Computed values

When AlBP2 (space group R3m) (+1.6% uniaxial strain along [0001]) is calculated with HSE06@PBE, the theoretical lowest direct band-gap energy E_dir is 2.369 eV.

When KTaO3 (space group Pm-3m) (+1.5% biaxial strain in the (001) plane) is calculated with SCAN, the theoretical lowest direct band-gap energy E_dir is 3.092 eV. When unstrained KTaO3 (Pm-3m) is measured, the smallest direct gap is 4.35 eV (single crystal, spectroscopic ellipsometry).

We ran PW91 on Föppl-structure lithium peroxide (at 1.5 GPa) and found that its theoretical lowest direct band-gap energy E_dir is 2.275 eV. When LiO (P63/mmc) at ambient pressure is measured, the optical gap is 3.0 eV (powder, 295 K, UV/Vis diffuse reflectance).

We ran PBEsol+D3(BJ) on hexagonal sodium phosphide (-1% biaxial strain in the (0001) plane) and found that its theoretical lowest direct band-gap energy E_dir is 0.658 eV.

We ran SCAN on indium phosphide (-0.5% uniaxial strain along [111]) and found that its theoretical lowest direct band-gap energy E_dir is 0.986 eV. As measured, unstrained InP (zincblende, F-43m) has a band gap of 1.34 eV (300 K, direct).

We ran GGA-PBEsol on MgZnO2 (space group P-6m2) (+1% biaxial strain in the (0001) plane) and found that its theoretical lowest direct band-gap energy E_dir is 1.910 eV. In the lab, MgZnO2 (alloy, P63mc) shows a band gap of 4.5 eV (film).

We ran GGA-PBEsol on Al1 B2 N2 P1 (space group #119) (+1.2% biaxial strain in the (001) plane) and found that its theoretical lowest direct band-gap energy E_dir is 1.152 eV.

We ran GGA-PBE on layered LiRhO2 and found that its theoretical lowest direct band-gap energy E_dir is 1.363 eV.

When rorisite (CaFCl) (space group P4/nmm) (+3% biaxial strain in the (001) plane) is calculated with GW (G₀W₀@PBE), the theoretical lowest direct band-gap energy E_dir is 9.008 eV.

When cubic cesium cadmium chloride (space group #221) is calculated with HSE06@PBE, the theoretical lowest direct band-gap energy E_dir is 3.611 eV. Measurements on CsCdCl3 (P63/mmc) find an optical gap of 4.75 eV (optical absorption).

When lithium hydride (space group #225) is calculated with HSE06@PBE, the theoretical lowest direct band-gap energy E_dir is 3.970 eV.

We ran PW91 on marcasite-type ruthenium diarsenide (space group #58) and found that its theoretical lowest direct band-gap energy E_dir is 0.760 eV.

When Al3 Ga1 Sb4 (space group #115) is calculated with GW (G₀W₀@PBE), the theoretical lowest direct band-gap energy E_dir is 1.464 eV.

We ran HSE06@PBE on GeSiC2 (space group P-6m2) (+1.5% shear strain between [11-20] and [0001]) and found that its theoretical lowest direct band-gap energy E_dir is 2.311 eV.

When fluorite ceria (+1.5% biaxial strain in the (001) plane) is calculated with HSE, the theoretical lowest direct band-gap energy E_dir is 3.511 eV. In experiments on unstrained CeO2 (cubic fluorite, Fm-3m), the smallest direct gap is 3.27 eV (powder, UV-vis absorption).

When calcium cyanamide (space group #166) (+1.6% biaxial strain in the (0001) plane) is calculated with GGA-PBEsol, the theoretical lowest direct band-gap energy E_dir is 4.280 eV.

When magnesium antimonide (space group #164) (at 1 GPa) is calculated with PBE0@PBE, the theoretical lowest direct band-gap energy E_dir is 2.394 eV.

We ran PBE0@PBE on Al3 P1 Sb2 (space group #119) and found that its theoretical lowest direct band-gap energy E_dir is 2.082 eV.

We ran r²SCAN on In1 N2 Y1 (space group #166) and found that its theoretical lowest direct band-gap energy E_dir is 1.732 eV.

We ran WC on Li1 Lu1 O2 (space group #141) and found that its theoretical lowest direct band-gap energy E_dir is 3.915 eV.

We ran GW (G₀W₀@PBE) on As2 Ca1 Mg2 (space group #164) and found that its theoretical lowest direct band-gap energy E_dir is 2.465 eV.

We ran HSE06@PBE on Ge1 Pb1 Se1 Te1 (space group #160) and found that its theoretical lowest direct band-gap energy E_dir is 0.741 eV.

We ran GW (G₀W₀@PBEsol) on diamond (carbon) (-1% biaxial strain in the (001) plane) and found that its theoretical lowest direct band-gap energy E_dir is 7.283 eV. When unstrained C (diamond, Fd-3m) is measured, the smallest direct gap is 7.5 eV (approximate).

When antifluorite rubidium selenide (space group #225) (-1.2% biaxial strain in the (001) plane) is calculated with HSE06@PBE, the theoretical lowest direct band-gap energy E_dir is 2.995 eV.